Calculated properties

Sr7Cu16SnO24 in Pmm2, no. 25 / r²SCAN+U / G 45 GPa / Young's modulus (Y) 118 GPa
Ni3V2O8 in R-3m, no. 166 / HSE06 / maximum atomic magnetic moment μ_max 1.71 μ_B / saturation magnetic polarisation Js 0.00 T / lowest energy among non-FM spin configurations, referenced to FM -2 meV per magnetic atom [expt.: Ni3V2O8 (Cmce): ordered moment 2.4 μB (single crystal, for Ni, 0.1 K, single-crystal neutron diffraction)]
Hf15Ti7WMoO48 in Cmm2, no. 35 / r²SCANh / density ρ 7.95 g/cm^3
Si2BAs in I-42d / r²SCAN / bulk elastic modulus 113 GPa
Cs2SnTeS4 in I4/mcm / r²SCAN+rVV10 / G 12 GPa / Young's modulus (Y) 32 GPa
Sc2ZrWReOs3 in Pmm2, no. 25 / r²SCAN / ΔEf -0.37 eV atom⁻¹
CaNi(CO3)2 in R-3, no. 148 / r²SCAN+U+rVV10 / density ρ 3.50 g/cm^3 / formation energy with respect to competing phases 8 meV per atom
SnB3O6 in Pa-3 / PBEsol / computed minimum direct energy gap 3.46 eV